According to HSE06, trigonal Ge<sub>2</sub>SbTe<sub>5</sub>V (P3m1) (+1.6% biaxial strain in the (0001) plane, other dimensions held) has a largest spin moment on one atom of 2.115 μB.
At the GFN1-xTB (tight binding) level, rhombohedral Co<sub>4</sub>GeSi<sub>3</sub> (R3) (+1.12% shear strain between [11-20] and [0001]) shows an energy relative to the unstrained cell of 0.360 meV/atom and a shear stress of 0.898 GPa.
At the PBE+D3 level, orthorhombic Cd<sub>2</sub>MgS<sub>4</sub>Zn (P222<sub>1</sub>) shows a mean electron mass of 0.18 m_e.
According to AM05, YAlO3 (R-3c) (remark: doubtful: it includes the strain energy of another functional's geometry) has an energy relative to the I4/mcm structure of -19.76 meV/atom.
According to optB88-vdW, hexagonal Fe<sub>3</sub>Sn<sub>2</sub>V<sub>3</sub> (P-6m2) has a computed band gap of 0.00 eV.
According to PBEsol, a two-dimensional (2D) nanosheet of As<sub>2</sub>Se<sub>3</sub> (+0.8% biaxial strain in its plane) has an energy relative to the unstrained cell of 0.639 meV/atom and a mean in-plane stress, positive in tension of 0.289 N/m.
According to non-SCC DFTB (tight binding), fluorite-type SiO2 (Fm-3m) has an energy relative to the C2/c structure of 1589 meV/atom.
At the r²SCAN level, AgCuCl2 (P3m1) shows a computed band gap of 0.58 eV.
According to optB88-vdW, monoclinic IrOsTe<sub>4</sub> (P2/m) (remark: doubtful: it includes the strain energy of another functional's geometry) has an energy of formation of -0.03 eV/atom.
According to HSE06, rhombohedral HfO<sub>6</sub>Pb<sub>2</sub>Ti (R3m) has a computed band gap of 3.78 eV.
At the PBEsol level, trigonal S<sub>2</sub>SeSn<sub>3</sub> (P-3m1) shows an energy of formation of -0.45 eV/atom.
At the PBE level, trigonal Co<sub>6</sub>Ga<sub>2</sub>GeMn<sub>3</sub> (P-3m1) (-4.5% uniaxial strain along [11-20]) shows a largest spin moment on one atom of 2.830 μB and a uniaxial stress, positive in tension of -10.89 GPa.
According to PBE+U, HgZnS2 (P3m1) has a computed band gap of 0.36 eV.
At the PBE+D3(BJ) level, rhombohedral N<sub>2</sub>SiZn (R3m) shows a mean electron mass of 0.22 m_e.
According to PBE, orthorhombic Cr<sub>2</sub>O<sub>4</sub>Si (Fddd) (-1.5% uniaxial strain along [001]) has a largest spin moment on one atom of 2.627 μB, an energy relative to the unstrained cell of 1.720 meV/atom and a uniaxial stress, positive in tension of -3.158 GPa.
According to Tersoff (force field), rhombohedral GeSi (R-3m) (-1% biaxial strain in the (11-20) plane) has a lowest optical phonon at the zone centre (negative if imaginary) of 123.5 cm⁻¹.
According to PBEsol, rhombohedral Hf<sub>3</sub>N<sub>8</sub>Zr<sub>3</sub> (R-3m) has a volume of 13.2 Å³/atom.
According to GW (G₀W₀@PBE), tetragonal HgMgS<sub>2</sub> (P-4m2) (-1.2% biaxial strain in the (001) plane) has a computed band gap of 1.98 eV.
According to r²SCAN, Y7AlN8 (Cm) has a density of 4.832 g/cm³, a mean distance to the nearest neighbour of 2.159 Å, a lattice constant a of 9.900 Å, a lattice constant b of 7.832 Å, a lattice constant c of 8.362 Å and a β of the conventional cell of 126.2 °.
At the rev-vdW-DF2 level, monoclinic Ge<sub>4</sub>SSe<sub>3</sub> (Pm) (+1% biaxial strain in the (001) plane) shows a computed band gap of 0.95 eV. When GeS0.25Se0.75 (alloy, Pnma) is measured, the band gap is 1.27 eV (nanostructure, diffuse reflectance).
According to revPBE, γ-N<sub>4</sub>Si<sub>3</sub> (remark: doubtful: it includes the strain energy of another functional's geometry) has an energy relative to the P31c structure of 165.2 meV/atom.
At the PBE level, KBiTe2 (R-3m) (-0.8% biaxial strain in the (0001) plane) (remark: without LO-TO splitting) shows a top optical phonon of 126 cm-1.
At the AM05 level, MnP-type GeNi (+1.5% biaxial strain in the (001) plane, other dimensions held) shows a computed band gap of 0.00 eV.
According to MACE-MPA-0 (machine-learned potential), tetragonal Ba<sub>2</sub>BiO<sub>6</sub>Ta (P4/mmm) has a volume of 16.4 Å³/atom.
At the PBE level, ZB AsGa (-2.4% biaxial strain in the (001) plane) (remark: without LO-TO splitting) shows a top optical phonon of 262 cm-1. Experiment gives unstrained AsGa (F-43m) a highest zone-centre phonon of 267.5 cm⁻¹ (zone-centre TO phonon).
According to GFN1-xTB (tight binding), wurtzite GaP (P6<sub>3</sub>mc) has a volume of 22.5 Å³/atom. Experiment gives GaP (F-43m) a volume of 20.24 Å³/atom (diffraction).
According to B3LYP, orthorhombic InN<sub>2</sub>Sc (Pna2<sub>1</sub>) has a computed smallest direct gap of 3.754 eV.
At the HSE06@PBE level, trigonal Se (P3<sub>2</sub>21) (at 4 GPa) shows a computed band gap of 0.88 eV. Experimentally, Se (P3121) at ambient pressure has a band gap of 1.86 eV.
At the PBE level, monoclinic CdMgSe<sub>4</sub>Zn<sub>2</sub> (Pm) shows a volume of 25.9 Å³/atom.
According to PBE, monoclinic MoO<sub>6</sub>W (P2<sub>1</sub>/m) (at 12 GPa) (remark: doubtful) has a shortest distance from O to its first shell of neighbours of 1.714 Å.
According to PBE, a two-dimensional (2D) nanosheet of SbScSe<sub>2</sub>Te (+0.5% biaxial strain in its plane) has a computed smallest direct gap of 0.691 eV.
At the LDA level, AlB2-type B<sub>2</sub>Hf shows a lowest optical phonon at the zone centre (negative if imaginary) of 462.2 cm⁻¹.